Formula; Space group; Method; Remark; Result; experimental value
K7Ba5Cu7O12; C2/m; r²SCAN+U; -; heat of formation -1.70 eV per atom; -
monoclinic NaTaO2; P2_1/m, no. 11; HSE06; -; "calculated lowest direct bandgap 1.10 eV; calculated band gap with SOC 0.96 eV"; -
La2Cu2O5; P-1; r²SCAN+U; -; compression modulus 145 GPa; -
rhombohedral silver niobium oxide; R3c, no. 161; HSE06; without LO-TO splitting; highest Γ-point phonon frequency 919 1/cm; -
CsRb3Ba4Fe2Nb6O24; R3m; r²SCAN+U; -; heat of formation -2.82 eV per atom; -
orthorhombic In3As2P; Cmc2_1, no. 36; HSE06; -; calculated band gap 0.80 eV; In3As2P (alloy, F-43m): band gap 0.7 eV (0 K, transmission edge and photoluminescence)
(010)-oriented monoclinic mercury(I) molybdate surface; P2/c, no. 13; r2SCAN; -; surface energy per unit area 0.30 J/m2; -
SrNiSi3; I4mm; r2SCAN; -; "shear elastic modulus 64 GPa; Young's modulus of elasticity 157 GPa"; -